elemental iron [I4/mmm, #139], uniaxial strain ∥ [001]: +2.4% by MACE-MPA-0 (machine-learned potential) → volume 10 Å³/atom; vs experiment: unstrained Fe (Im-3m): volume 11.64 Å³/atom (10 K, diffraction)
ordered AlTe$_{0.5}$S$_{0.5}$ [R$\bar{3}$m, #166] by PBEsol → volume 20 Å³/atom
ZrVSiGe [Pmm2, #25] by LDA → volume 16 Å³/atom
ordered W$_{0.75}$Mo$_{0.25}$O$_3$ [Pmmm, #47], uniaxial strain ∥ [100]: +0.5% by CHGNet 0.3.0 (machine-learned potential) → volume 14 Å³/atom
InGa$_2$N$_3$ (indium gallium nitride) [P6$_3$mc, #186], -1.5% (0001) biaxial strain by PBE → volume 13 Å³/atom
Nb-Ag compound NbAg [P4/mmm, #123] by PBEsol → volume 17 Å³/atom
TaVO$_4$ (tantalum vanadium oxide) [Cmmm, #65], -0.8% (001) biaxial strain by MACE-MPA-0 (machine-learned potential) → volume 11 Å³/atom
pyrite titanium(IV) oxide, at 3 gigapascals by GFN1-xTB (tight binding) → volume 8 Å³/atom; vs experiment: TiO2 (P42/mnm) at ambient pressure: volume 10.41 Å³/atom (diffraction)
ordered HgSe$_{0.4}$Te$_{0.6}$ [C2, #5] by PBE → volume 34 Å³/atom
NbWS2Se2 [P3m1] by PBE+D3(BJ) → volume 19 Å³/atom
ordered AlAs$_{0.75}$Sb$_{0.25}$ [R3m, #160] by GFN1-xTB (tight binding) → volume 23 Å³/atom
Er4CoAs [P4/mcc] by PBE → volume 24 Å³/atom